First-principles data

formula; space group; measured; functional; atomic volume [Å3/atom]
2H-PbI2; P-3m1; volume 41.79 Å³/atom (diffraction); r²SCAN+rVV10; 42.6